First-principles data

formula, space group, system, lab value, theory, remark, volume per atom [Å³ per atom]
Nb2Cr2CN, P4mm, -3% uniaxial strain along [100], -, GGA-PBEsol, -, 10.9
PtCu2Al6, P-3m1, -, -, GGA-PBEsol, -, 16.2
Nb3Cr2N5, C2/m, +2.4% biaxial strain in the (100) plane, -, GGA-PBE, -, 10.4
monoclinic HfN6Zr5, C2/m, [001] axis strained uniaxially by +0.5%, -, PET-MAD-S 1.6 (machine-learned potential), -, 12.1
monoclinic NbNi2Sc, Pm, -, -, GGA-PBE, -, 15.4
tetragonal AgZr2, I4/mmm, at a pressure of 3 GPa, AgZr2 (I4/mmm) at ambient pressure: volume 21.08 Å³/atom (diffraction), MEAM (force field), doubtful: it relaxed to a cell whose proportions differ from the given one's by over 8%, 20.7
SnCN2, R-3m, -, -, optB88-vdW, -, 16.8
tetragonal ordered Mg0.5Hg0.5S, P-4m2, -, -, r²SCAN, -, 24.2